Calculated properties

Within CHGNet 0.3.0+D3(BJ) (machine-learned potential), HfZr3O8 (Amm2) (+1.5% uniaxial strain along [010]) is found to have a volume per atom of 11 Å³ per atom.
A two-dimensional (2D) nanosheet of ZrTiSe₃Te was studied in PBE (remark: doubtful), where its electron work function equals 5.0 eV.
Within PBE, W₅Mo₂ intermetallic (Fmmm, No. 69) is found to have a density of electronic states g(E) within roughly 0.2 eV on either side of the Fermi level of 0.494 states/eV per atom.
Within r2SCAN, indium gallium aluminum oxide (InGa₂AlO₆) (R3, No. 146) (remark: doubtful) is found to have a hole effective mass (harmonic mean over directions) of 1.749 m0.
Within PBE+D3(BJ), tin platinum sulfide (SnPtS₄) (P2/m, No. 10) (at a pressure of 4 GPa) is found to have a frequency of the lowest Γ-point optical mode (negative values denote imaginary frequencies) of 105.1 cm^-1.
Within LDA, pretulite (ScPO₄) ((001) biaxial strain, ε = -0.5%) is found to have a volume per atom of 10 Å³ per atom. Measurements on unstrained ScPO4 (I41/amd) find a volume of 10.50 Å³/atom (diffraction).
Within PET-MAD-S 1.6 (machine-learned potential), ordered Si₀.₅Ge₀.₅ (Pmm2, No. 25) is found to have a frequency of the lowest Γ-point optical mode (negative values denote imaginary frequencies) of 80.54 cm^-1.
lutetium copper nickel oxide (LuCuNiO₄) (C2/c, No. 15) was studied in PBE+U, where its maximum spin magnetic moment on a single atom equals 1.750 μ_B.
Within TPSS, LuScSi₂O₇ (C2, No. 5) (at a pressure of 8 GPa) (remark: doubtful) is found to have an electron effective mass of 2.11 m0.
Within PET-OMAD-S (machine-learned potential), zirconium niobium carbide (Zr₂NbC₃) (Immm, No. 71) is found to have a formation enthalpy of -0.9 eV/atom.
Within PBEsol, ordered W₀.₈Mo₀.₂C (Cm, No. 8) (under uniaxial strain of -2% in the [010] direction) is found to have a volume per atom of 10 Å³ per atom.
Within HSE06@PBE, B₆P (R3̄m, No. 166) is found to have a computed energy band gap of 3.2 eV. In the lab, it shows a band gap of 3.4 eV (rhombohedral, 298 K, indirect).
Within LAK, ordered Sn₀.₂₅Si₀.₂₅Ge₀.₅ (R3m, No. 160) is found to have a volume per atom of 26 Å³ per atom.
Within PBEsol, Y2InGaO6 (P-6m2) (at 12 GPa) is found to have a volume per atom of 12 Å³ per atom.
potassium manganese zinc fluoride (K₄Mn₃ZnF₁₂) (Im3̄m, No. 229) was studied in r2SCAN, where its maximum spin magnetic moment on a single atom equals 4.610 μ_B.
SrCaO2 (P-6m2) was studied in PBE, where its computed minimum vertical band gap equals 3.411 eV.